BaSr3Zn8Al2Sn6 (Fmm2)
functional: PET-MAD-S 1.6 (machine-learned potential)
atomic volume: 23.5 A^3/atom

ullmannite-type IrBiTe
functional: DFT-PBEsol
atomic volume: 23.1 A^3/atom

Ra₂BiSb₃O₁₂ (C2)
functional: DFT-PBEsol
atomic volume: 16.7 A^3/atom

Sr₅TaSb₃O₁₅ (P3m1)
functional: DFT-r2SCAN
atomic volume: 13.4 A^3/atom

Au₆Cu₅In (P2/m)
functional: r2SCAN+rVV10
atomic volume: 15.1 A^3/atom

Fe₄Co (Fmmm)
functional: DFT-PBEsol
atomic volume: 10.9 A^3/atom

Na5PO4Te (P4/nmm)
functional: DFT-HSE06
atomic volume: 19.0 A^3/atom

NaGeBiTe3 (Cm)
functional: DFT-PBEsol
atomic volume: 29.9 A^3/atom

KTiPSe₅ (C2/m)
functional: DFT-r2SCAN
atomic volume: 28.9 A^3/atom

Sr2NiF6 (P-3m1)
functional: PET-OMat-S (machine-learned potential)
atomic volume: 13.2 A^3/atom

CsCdBiBr₆ (P312)
functional: PET-OMAD-S (machine-learned potential)
atomic volume: 40.5 A^3/atom

Hf2N2Se (P63/mmc)
functional: DFT-PBEsol
atomic volume: 14.6 A^3/atom

Ga₂AlAs₃ (C2)
functional: PET-OMAD-S+D3(BJ) (machine-learned potential)
atomic volume: 22.1 A^3/atom

LuRhSn (P-62m)
functional: DFT-r2SCAN
atomic volume: 20.0 A^3/atom

YLuS₃ (Cmcm)
functional: PET-OMat-S (machine-learned potential)
atomic volume: 22.1 A^3/atom

B₄AlSb₃As₂ (Imm2)
functional: DFT-PBEsol
atomic volume: 17.7 A^3/atom

KIn₂ClBr₂ (I4/mmm)
functional: DFT-r2SCAN
atomic volume: 35.0 A^3/atom

alpha-tin (Fd-3m)
functional: vdW-DF-cx
atomic volume: 35.3 A^3/atom
lab value: volume = 34.19 Å³/atom (diffraction)

Ta₃MoC₄ (Pm-3m)
functional: DFT-r2SCAN
atomic volume: 11.0 A^3/atom

CaAuSb (P6₃mc)
functional: AM05
atomic volume: 24.0 A^3/atom
lab value: CaAuSb (P63/mmc): volume = 23.85 Å³/atom (diffraction)

NbIrCo (Cmcm)
functional: DFT-PBEsol
atomic volume: 13.6 A^3/atom

Ru₂OsP₁₂ (P1)
functional: PET-OMAD-S (machine-learned potential)
atomic volume: 15.4 A^3/atom

ZrTi₂Pd₃GeSi₂ (Cm)
functional: DFT-PBEsol
atomic volume: 17.2 A^3/atom

MoBr₂Cl₂ (C2/m)
functional: vdW-DF
atomic volume: 28.0 A^3/atom